Calculated properties

| Crystal | Symmetry | Case | Theory | Result | measured |
|---|---|---|---|---|---|
| CaLa2Cd3 | P4/mmm | on the lattice of CaLa2Zn3 | BEEF-vdW | density of states within about 0.2 eV of the Fermi energy 0.944 states/eV per atom | - |
| tetragonal Ni2NbSi2 | I4/mmm, no. 139 | - | PBEsol | bulk resistivity at room temperature 28.0 μΩ cm | - |
| Ga2Al3N5 | R3m | -3.6% biaxial strain in the (0001) plane | GW (G₀W₀@r2SCAN) | calculated direct band gap 4.682 eV | Al0.6Ga0.4N (alloy, wurtzite, P63mc): band gap = 4.72 eV (film, 295 K, optical transmission) |
| orthorhombic WNb2HfP4 | Pmm2, no. 25 | - | r2SCAN+SOC | density of states within about 0.2 eV of the Fermi energy 0.320 states/eV per atom | - |
| Ta2PdAuAl2 | C2/m | - | PBEsol+DMFT | highest long-lived on-site d-electron moment in the paramagnetic (PM) phase 0.038 Bohr magnetons; instantaneous d-shell moment (maximum over sites) 0.781 Bohr magnetons; quasiparticle mass enhancement 1.009 | - |
| PtAg3 | Pm-3m | -1% uniaxial strain along [001] | PBEsol | lowest zone-center optical phonon frequency (negative if imaginary) 115.9 cm^-1 | - |
| trigonal Sn2Ir4Cu3 | P-3m1, no. 164 | on the lattice of Cu3Ir4Ge2 | HSE06 | calculated energy band gap 0.00 eV | - |
| cubic ZnW2O4 | Fd-3m, no. 227 | -0.75% biaxial strain in the (111) plane | r2SCAN | lowest zone-center optical phonon frequency (negative if imaginary) -400.9 cm^-1 | - |